Simulation summary

DFT (r2SCAN) predicts that ordered Ge0.25Si0.75 [P-6m2, #187] (-2% biaxial strain in the (0001) plane) has an elastic strain energy of 12.58 meV/atom and a ⟨σ_∥⟩ (tension positive) of -4.975 GPa.
DFT (PBEsol) predicts that YbNi4Zn [F-43m, #216] (remark: doubtful) has an atomic volume of 13 Å³/atom.
SOGGA11 predicts that zinc-blende beryllium selenide has an atomic volume of 17 Å³/atom.
PET-MAD-S 1.6 (machine-learned potential) gives Ti2PtPdGa2 [P-6m2] a Hill-averaged shear modulus G_H of 53.32 GPa, a modulus of elasticity (Hill average) of 142.9 GPa, a single-crystal elastic constant C11 of 269.9 GPa, a single-crystal elastic constant C12 of 132.0 GPa, a single-crystal elastic constant C13 of 95.75 GPa and a single-crystal elastic constant C33 of 187.9 GPa.
DFT (PBEsol) predicts that Ta4CuPtAl4 [Amm2] has an atomic volume of 16 Å³/atom.
DFT (PBEsol) gives TaPbP [P4/nmm, #129] a heat of formation of 0.4 eV atom⁻¹.
DFT (PBEsol) gives MgAl2GeN4 [I-4] a static relative permittivity of 9.
hybrid DFT (HSE06) predicts that TaNiSi [F-43m] has an average DOS within approximately ±0.2 eV of the Fermi level of 0.513 states/eV per atom, an average band velocity magnitude at E_F of 5.101 10⁵ m/s, a Hill-averaged shear modulus G_H of 83.38 GPa, a modulus of elasticity (Hill average) of 220.3 GPa, a single-crystal elastic constant C11 of 308.1 GPa and a single-crystal elastic constant C12 of 153.7 GPa.
PET-OMAD-S (machine-learned potential) predicts that wurtzite zinc oxide [P63mc, #186] (-0.8% biaxial strain in the (11-20) plane) has an atomic volume of 12 Å³/atom. As measured, unstrained ZnO (P63mc) has a volume of 11.80 Å³/atom (diffraction).
DFT (PBEsol) gives OII-hafnia a lowest q = 0 optical phonon frequency ν_opt (minus sign if imaginary) of 83.17 cm⁻¹.
MGGAC gives NaCdSb [P63/mmc, #194] an electron effective mass m* of 0.11 m_e.
TM gives strontium hexafluorogermanate [Fm-3m, #225] (remark: doubtful) a directionally averaged hole effective mass (harmonic mean) of 6.312 m_e.